Task: estimate the r2SCAN result for a neutral Se vacancy in ScSbSe in P4/nmm (Se-rich).
Answer: formation energy 2.50 eV

Task: estimate the r2SCAN result for Sr7MgAl16Si16O64 in P1.
Answer: net magnetic moment 0.00 μB/atom

In the lab, ZrO2 (P21/c) shows a band gap of 5.5 eV.
Q: What does DD-r2SCANH with spin-orbit coupling give for monoclinic zirconia in P21/c?
A: The calculated band gap is 5.95 eV.

Task: estimate the RPBE result for the Y2NiIn8(113) surface in P4/mmm.
Answer: adsorption energy of whole N2 in RPBE -0.31 eV

Task: estimate the r2SCAN result for a (100)-oriented surface of CdPo (cadmium polonide) in F-43m.
Answer: surface energy 0.25 J/m2

Task: estimate the HSE06 result for NaAg3Ta12O32 in P222.
Answer: calculated band gap 3.79 eV

Q: What does GW (G0W0 from HSE06) give for Ge2As2Te5 in P-3m1 (start: HSE06)?
A: The calculated band gap is 0.52 eV.

Q: What does HSE06 give for Tl2GeF6 (thallium hexafluorogermanate) in P-3m1?
A: The calculated band gap is 6.02 eV.

Q: What does r2SCAN give for TiTaCu2 in P4/nmm?
A: The calculated band gap is 0.00 eV.

Task: estimate the r2SCAN, against HSE06's band edges result for Mo incorporated on the Pa sublattice (MoPa) in Li3PaS4 in P2/c.
Answer: defect's donor level, below the conduction-band bottom 1.50 eV, defect's acceptor level, above the valence-band top 1.63 eV, defect's deepest level, from the nearer band edge 1.28 eV, peak of the defect's emission 0.99 eV and defect's classical barrier to capture 0.48 eV

Q: What does r2SCAN give for AgAl2 in I4/mcm?
A: The volume is 17.4 Å³/atom.

Q: What does r2SCAN give for the BaNiTeO6(2-1-12) surface in P312 (nonmagnetic calculation) (remark: may be polar)?
A: The surface energy is 0.93 J/m2.

Task: estimate the r2SCAN result for the O-Ti2NbAl(001) surface.
Answer: surface energy 2.23 J/m2

Q: What does r2SCAN+rVV10 give for K2Pt3SnSe6 in P-3m1?
A: The density is 6.60 g/cm³, the energy above competing phases is 4 meV/atom and the cohesive energy is 4.08 eV/atom.

Q: What does r2SCAN give for LaIr2Ga3 in Cmcm?
A: The bulk modulus is 135 GPa.

Task: estimate the r2SCAN+rVV10 result for the (010) surface of La2Ga2Si in Cmcm.
Answer: work function 2.29 eV

Task: estimate the HSE06 result for Ga4Al2O9 in P-3c1.
Answer: calculated least direct gap 5.65 eV

Q: What does r2SCAN give for the UNi2Si2(103) surface in I4/mmm?
A: The adsorption energy of H by r2SCAN is -0.437 eV, the adsorption energy of CO by r2SCAN is -1.41 eV and the adsorption energy of H less that of CO by r2SCAN is 0.97 eV.

Q: What does r2SCAN give for the (100) surface of SrNd2Al2O7 in I4/mmm?
A: The surface energy is 1.54 J/m2.

Q: What does LDA give for DyCuIn5 in P4/mmm?
A: The density is 8.81 g/cm³, the energy above competing phases is 36 meV/atom and the states at Fermi level is 0.39 per eV per atom.

Q: What does HSE06 give for BaGe2O5 (barium digermanate) in Cmce?
A: The least vertical distance from the electrons' band to the next, near its edge, in HSE06, up to 5 eV is 0.58 eV.

Task: estimate the r2SCAN result for the alpha-magnesium sesquicarbide(011) surface.
Answer: surface energy 0.89 J/m2

Q: What does r2SCAN give for a neutral O vacancy defect (VO) in HfSn2O6 in Pbcn (O-rich regime)?
A: The formation energy is 4.43 eV.

Experimentally, Na2BeB2O5 (C2/c) has a volume of 10.51 Å³/atom (293 K, diffraction).
Q: What does r2SCAN+rVV10 give for Na2BeB2O5 in C2/c?
A: The volume is 10.0 Å³/atom.

Q: What does r2SCAN give for Sm3Cu2Ga3 in Cmcm?
A: The volume is 21.0 Å³/atom.

Q: What does G0W0 from r2SCAN give for Mg2Cd3S5 in I-4m2 (start: r²SCAN)?
A: The least direct gap by G0W0 from r2SCAN is 3.36 eV and the excess of the least direct gap over the band gap by G0W0 from r2SCAN is 0.00 eV.

Q: What does RPBE give for the Y2Cu3Si(102) surface in Pmm2 (remark: on the Cu side of (102), next to Y)?
A: The barrier to splitting gaseous H2 in RPBE is 0.144 eV and the transition-state energy for splitting H2 in RPBE is 0.14 eV.

Q: What does r2SCAN give for perovskite strontium tantalum oxynitride in I4/mcm?
A: The density is 8.07 g/cm³, the energy above competing phases is 48 meV/atom and the cohesive energy is 6.67 eV/atom.

Task: estimate the r2SCAN+rVV10 result for Ba3Bi4 in Cmcm.
Answer: bulk modulus 34 GPa

Q: What does r2SCAN give for B at an interstitial site (B_{i}) in TaNb4C4 in I4/m?
A: The binding energy of one added B atom is 1.03 eV, the volume that one added B atom takes up is 4.7 Å³ and the change of the cell's net moment with one B atom added is 0.00 μB.

Task: estimate the r2SCAN result for He at an interstitial site (He_{i}) in Sc2Rh6P in Fm-3m.
Answer: binding energy of one added He atom -3.18 eV, volume that one added He atom takes up 8.0 Å³ and change of the cell's net moment with one He atom added 0.00 μB

Q: What does PBEsol give for LaPd2Ga3 in P6/mmm?
A: The density is 8.66 g/cm³, the energy above competing phases is 16 meV/atom and the states at Fermi level is 0.40 per eV per atom.